{"compound": "c-elemental silicon", "method": "DFT (r2SCAN)", "volume [A^3/atom]": 20, "experiment": "volume = 20.02 Å³/atom (300 K, diffraction)"}
{"compound": "antifluorite disodium telluride", "system": "(001) plane strained biaxially by -1.6%", "method": "DFT (PBEsol)", "volume [A^3/atom]": 31, "experiment": "unstrained Na2Te (Fm-3m): volume = 32.42 Å³/atom (diffraction)"}